| formula | space group | case | method | volume [Å³ per atom] | measured |
|---|---|---|---|---|---|
| orthorhombic CeLaZn4 | Imm2, orthorhombic | -1.5% biaxial strain in the (001) plane | DFT-PBEsol | 20.3 | - |
| monoclinic ordered Zn0.5Hg0.5Se0.75Te0.25 | Pm, monoclinic | - | Stillinger-Weber (force field) | 26.6 | - |
| trigonal InGa2P3 | P3m1, trigonal | - | DFT (LDA) | 21.4 | - |
| orthorhombic Nb2VSi6 | C222, orthorhombic | - | DFT-r2SCAN | 13.9 | - |
| monoclinic NbTi3O8 | C2/m, monoclinic | -2.4% biaxial strain in the (001) plane | PET-OMat-S (machine-learned potential) | 10.9 | - |
| orthorhombic BaPbPI | Pmm2, orthorhombic | at 1 GPa | DFT (LDA) | 42.5 | - |
| monoclinic YSc2Ga3N6 | C2/m, monoclinic | - | DFT-PBE | 11.7 | - |
| monoclinic Sn2PtS5Se | Cm, monoclinic | +3% biaxial strain in the (100) plane | PBE+D3(BJ) | 22.5 | - |
| monoclinic Nb2VN3 | Cm, monoclinic | +1% uniaxial strain along [001] | CHGNet 0.3.0 (machine-learned potential) | 10.4 | - |
| CoNiSi4 | R-3m | - | DFT-PBE | 13.0 | - |
| 15R-ZnS | R3m | - | MACE-MPA-0+D3(BJ) (machine-learned potential) | 19.5 | volume = 19.85 Å³/atom (15-layer polytype, diffraction) |
| hexagonal WN | P-6m2, hexagonal | +1.6% biaxial strain in the (0001) plane | DFT-PBEsol | 10.3 | unstrained WN (P-6m2): volume = 10.23 Å³/atom (diffraction) |
| HfZr5N6 | C2/m | - | DFT-PBEsol | 11.7 | - |
| monoclinic ordered Sn0.25Si0.75O2 | C2, monoclinic | - | DFT-PBEsol | 15.6 | - |
| TaSi5C4Ge2 | P3m1 | - | DFT-PBEsol | 13.4 | - |
| trigonal Rb3Cr5O9 | P31m, trigonal | - | PBE+U | 24.9 | - |